Computed values

When VPtSe₄ in C2/m, no. 12 is calculated with vdW-DF-cx, the net magnetization is 0.20 μB/atom.

We ran PET-MAD-S 1.6 (machine-learned potential) on Th₃Al₂ in P4/mbm, no. 127 and found that its formation enthalpy is -0.32 eV atom⁻¹.

We ran DFT-LDA on ScPb₂NbO₆ in Pmm2, no. 25 (remark: doubtful: it includes the strain energy of another functional's geometry) and found that its formation enthalpy is -2.60 eV atom⁻¹.

In experiments on CdP2 (P43212), the band gap is 2.02 eV (single crystal, 293 K). When CdP2 in Pna21 is calculated with GGA-PBE, the calculated bandgap is 1.42 eV.

When GaLuO3 in Imm2 is calculated with PW91, the calculated minimum direct band gap is 3.356 eV.

We ran GGA-PBEsol on LaYHf2O7 in Imma and found that its me* is 0.66 m0.

When ScTaO₄ in Cmmm, no. 65 is calculated with GW (G₀W₀@PBE), the calculated minimum direct band gap is 4.040 eV.

We ran BLYP on gamma-TiCu in P4/nmm and found that its average DOS within approximately ±0.2 eV of the Fermi level is 0.624 states/eV per atom and its average band velocity magnitude at EF is 3.834 10⁵ m/s.

When PbGeC₂ in P4̄m2, no. 115 is calculated with GGA-PBEsol, the lowest Γ-point phonon frequency excluding acoustic modes (imaginary reported as negative) is 134.2 cm^-1.

When InB₂N₂Sb in Cm, no. 8 is calculated with GGA-PBEsol, the mean distance between the antimony site and the 2 closest atoms is 2.263 Å.

We ran GGA-PBEsol on CsSnBrI2 perovskite in P4/mmm (-0.75% biaxial strain in the (001) plane) and found that its atomic volume is 43.4 Å3/atom.

When Zr4NbN5 in R-3m is calculated with DFT-LDA, the average DOS within approximately ±0.2 eV of the Fermi level is 0.378 states/eV per atom.